Calculated properties

With r2SCAN+rVV10, we obtain for a Fd-3m Si(100)/I4/mmm Ba2ZnN2(001) stack a work per unit area to separate the interface into two free surfaces of 0.915 J/m2, a shortest nearest-neighbor distance across the interface of 3.44 Å and an interfacial dipole energy of 2.86 eV. Calculations on B1 LaN with r2SCAN meta-GGA yield a B0 of 132 GPa. Measurements on LaN (Fm-3m) find a bulk modulus of 135 GPa (rocksalt (B1), powder, 300 K, high-pressure XRD). With r2SCAN+rVV10, we obtain for P63/mmc MoSe2(0001) on Fm-3m SrTe(100) a work per unit area to separate the interface into two free surfaces of 0.329 J/m2, a shortest nearest-neighbor distance across the interface of 3.59 Å and an interfacial dipole energy of 0.174 eV. With r2SCAN+rVV10 with HSE06 band edges, we obtain for P6_3/mmc MoTe2(0001) deposited on P-3m1 CaO2H2(0001) a VBO (film − the substrate) of 1.22 eV and a CBO (film − the substrate) of -3.72 eV. Calculations on PtTe2 on In2Se3-tet with r2SCAN+rVV10 yield an interlayer binding energy of 13.3 meV Å⁻², an interlayer separation of 3.61 Å and an interface dipole potential step of -0.0126 eV. Calculations on a Pnma SrCO3(100)/Cmc2_1 Ge2ON2(100) stack, fit 3 with r2SCAN+rVV10 yield a work per unit area to separate the interface into two free surfaces of 1.57 J/m2, a shortest nearest-neighbor distance across the interface of 1.81 Å and an interfacial dipole energy of -2.73 eV. Calculations on R-3m B6O(0001) deposited on P6_3/mmc MoTe2(0001) with r2SCAN+rVV10 with HSE06 band edges yield a VBO (film − the substrate) of -1.98 eV and a CBO (film − the substrate) of -0.386 eV. Calculations on a P4_2/mnm MoO2(100)/R-3m MoB2(01-12) stack, fit 2 with r2SCAN+rVV10 yield a work per unit area to separate the interface into two free surfaces of 1.96 J/m2, a shortest nearest-neighbor distance across the interface of 1.43 Å and a contact potential Vc of 1.99 eV. With r2SCAN+rVV10, we obtain for a P6_3/mmc K3Bi(0001)/P6_3mc GaN(10-10) stack a work per unit area to separate the interface into two free surfaces of 1.07 J/m2, a shortest nearest-neighbor distance across the interface of 2.68 Å and an interfacial dipole energy of -2.94 eV. Calculations on F-43m LiAlSi(110) on P63/mmc MoSe2(0001) with r2SCAN+rVV10 yield a work per unit area to separate the interface into two free surfaces of 0.356 J/m2, a shortest nearest-neighbor distance across the interface of 2.81 Å and an interfacial dipole energy of -0.353 eV. With r2SCAN+rVV10, we obtain for a Pm-3m PrMg(110)/P4mm PbTiO3(100) stack (remark: this method failed a lab check: work of separation) a work per unit area to separate the interface into two free surfaces of 2.25 J/m2. Calculations on R-3 MgTiO3(0001) on Pnma GeS(100) with r2SCAN+rVV10 yield a work per unit area to separate the interface into two free surfaces of 0.762 J/m2, a shortest nearest-neighbor distance across the interface of 1.87 Å and an interfacial dipole energy of -1.07 eV. Calculations on YFe4Si2 [Pnnm] with r2SCAN meta-GGA yield a shear modulus G of 76 GPa and an E-modulus of 192 GPa. With r2SCAN+rVV10, we obtain for an Im-3m Fe(100)/P-4m2 InGaSb2(001) [zincblende (100)] stack a shortest nearest-neighbor distance across the interface of 2.48 Å and an interfacial dipole energy of -0.582 eV. Calculations on Fm-3m Rb2Se(111) deposited on Pa-3 SrN2O6(111) with r2SCAN+rVV10 with HSE06 band edges yield a VBO (film − the substrate) of 4.78 eV and a CBO (film − the substrate) of 1.63 eV. Calculations on a Mo0.75W0.25Se2/HfNI van der Waals heterostructure with r2SCAN+rVV10 with HSE06 band edges (remark: this method failed a lab check: barrier for holes) yield a VBO (bottom layer − the top layer) of 0.282 eV.